crystal	symmetry	system	method	result	expt.
B2 TiRu(110)	Pm-3m, No. 221	6.5 Å film	DFT (PBE)	work function φ 4.6 eV	-
wurtzite CdS	P63mc	(11-20) surface, 12.6 Å film	PET-OMat-S (machine-learned potential)	surface energy per unit area 0.3 J/m²	-
MoNi	P4/mmm	under +1.6% of biaxial strain in the (001) plane	r2SCAN meta-GGA	density of states N(E) averaged over approximately E_F ± 0.4 eV 0.971 states/eV per atom	-
Sc3In2N5	Immm	-	DFT (PBE)	unit-cell parameter a 3.263 Å; lattice parameter b 4.602 Å; unit-cell parameter c 16.18 Å; mass density 5.941 g/cm3; average nearest-neighbor distance 2.270 Å; smallest interatomic separation 2.237 Å	-
Ti2Mo2CN	I-4m2	-	PET-OMat-S (machine-learned potential)	lowest ω_opt(Γ) (< 0 if imaginary) 117.1 1/cm	-
marcasite-type ruthenium diarsenide(100)	Pnnm, No. 58	13.6 Å film	PET-MAD-S 1.6 (machine-learned potential)	surface energy per unit area 2.1 J/m²	-
cubic calcium titanate	-	-	DFT (PBEsol)	volume 11 Å³ per atom	CaTiO3 (Pnma): volume = 11.18 Å³/atom (diffraction)
β-gallium(II) sulfide	-	sheet, 2 layers	HSE06@PBE	theoretical minimum direct band gap 3.043 eV	bulk GaS (hexagonal, P63/mmc): smallest direct gap = 3.05 eV